Calculated properties

PET-OMAD-S (machine-learned potential) run on C5 Nb2 Ta2 Ti1 in Cm finished: shear modulus (Hill average) = 152.8 GPa, Young's modulus (Hill average) = 387.6 GPa, Poisson's ratio (Hill average) = 0.268, longitudinal speed of sound in a polycrystal = 6.913 km/s, transverse speed of sound in a polycrystal = 3.890 km/s, elastic Debye temperature = 583.3 K
PET-MAD-S 1.6+D3(BJ) (machine-learned potential) run on Al3 As1 Sb2 in P3m1, +3% biaxial (11-20) strain at constant perpendicular cell length finished: lowest optical phonon at the zone centre (negative if imaginary) = 51.52 cm⁻¹
PET-OMat-S+D3(BJ) (machine-learned potential) run on ordered Ga0.25Al0.75N in Cm finished: volume = 10.7 Å³/atom
PET-MAD-S 1.6 (machine-learned potential) run on N1 Na6 P1 in P-6m2 finished: elastic constant C11 = 36.74 GPa, elastic constant C12 = 40.00 GPa, elastic constant C13 = 4.82 GPa, elastic constant C33 = 83.01 GPa, elastic constant C44 = 6.30 GPa
PBEsol run on MnFeIrNi5 in Pmm2 finished: energy of formation = -0.07 eV/atom
LDA run on N2 Sr2 Zn1 in I4/mmm, +2% (100) biaxial strain finished: energy relative to the unstrained cell = 8.284 meV/atom, mean in-plane stress, positive in tension = 3.619 GPa
r2SCAN run on Mg2 Pb1 in Fm-3m, pressurized to 4.5 GPa finished: lattice constant a = 6.624 Å, density = 5.845 g/cm³, mean distance to the nearest neighbour = 2.868 Å, shortest distance from Pb to its first shell of neighbours = 2.868 Å, longest distance from Pb to its first shell of neighbours = 2.868 Å, change in volume = -8.381 %; vs observed: Mg2 Pb1 (antifluorite, Fm-3m) at ambient pressure: density 5.1 g/cm³; Mg2 Pb1 (fluorite type, Fm-3m) at ambient pressure: a = 6.84 Å
PBEsol run on Heusler TmAg2In finished: net moment = 0.35 μB/atom
LDA run on Pb2ScTaO6 in P4/mmm (remark: doubtful) finished: mean electron mass = 0.43 m_e
HSE06@PBE run on ordered W0.5Mo0.5Se2 in P-6m2 finished: computed band gap = 1.31 eV; vs observed: W0.5Mo0.5Se2 (monolayer, P63/mmc): optical gap 1.57 eV (monolayer, 300 K, photoluminescence)
PBE run on Cu1 Ni1 in Cmmm, pressurized to 9 GPa finished: mean Fermi velocity = 3.354 10⁵ m/s
GW (G0W0 from PBE) run on K1 Na1 O1 in F-43m, pressurized to 10 GPa finished: computed band gap = 3.96 eV
PBE run on As1 Mo1 in P63/mmc finished: density = 8.658 g/cm³, mean distance to the nearest neighbour = 2.561 Å, lattice constant a = 3.355 Å, lattice constant c = 13.45 Å, mean distance from the As site to its 6 nearest neighbours = 2.565 Å
PBEsol run on L12 ScPt3 in Pm-3m finished: density of states within about 0.2 eV of the Fermi level = 0.673 states/eV per atom, mean Fermi velocity = 3.918 10⁵ m/s, Drude plasma energy (mean over directions) = 4.859 eV, resistivity times mean free path, ρλ (mean over directions) = 10.32 10⁻¹⁶ Ω m²
PET-OMat-S (machine-learned potential) run on dhcp Co in P63/mmc finished: volume = 10.8 Å³/atom; vs observed: Co (Fm-3m): volume 11.17 Å³/atom (diffraction)
SevenNet-l3i5 (machine-learned potential) run on Ge1 Ni1 Si1 in P63/mmc finished: lowest optical phonon at the zone centre (negative if imaginary) = -150.9 cm⁻¹
LDA run on Hf1 S4 V1 in P-6m2, +0.8% (0001) biaxial strain finished: net moment = 0.10 μB/atom
CHGNet 0.3.0 (machine-learned potential) run on Hf1 O4 V1 in Cmmm, -3% (001) biaxial strain finished: volume = 11.1 Å³/atom
r2SCAN run on rock-salt ScN in Fm-3m finished: Poisson's ratio (Hill average) = 0.189, longitudinal speed of sound in a polycrystal = 10.12 km/s, transverse speed of sound in a polycrystal = 6.267 km/s, elastic Debye temperature = 912.6 K; vs observed: Debye temperature 721 K
PBEsol run on Ge1 Hf1 O8 Ti2 in P2, +2.4% biaxial (001) strain at constant perpendicular cell length finished: energy relative to the unstrained cell = 17.81 meV/atom, mean in-plane stress, positive in tension = 9.843 GPa
LDA run on Au1 I1 in P42/ncm finished: volume = 29.5 Å³/atom; vs observed: volume 32.48 Å³/atom (diffraction)
PBE+D4 run on MgCd2ZnO4 in Pm finished: mean electron mass = 0.14 m_e
PBE run on Hf1 N4 Ti2 Zr1 in Pmmm, +1.6% biaxial (010) strain at constant perpendicular cell length finished: density of states within about 0.2 eV of the Fermi level = 0.432 states/eV per atom, energy relative to the unstrained cell = 10.71 meV/atom, mean in-plane stress, positive in tension = 9.616 GPa
r2SCAN run on MgGeN2 in R3m finished: computed smallest direct gap = 0.390 eV; vs observed: MgGeN2 (Pna21): band gap 4.28 eV (film, optical transmittance)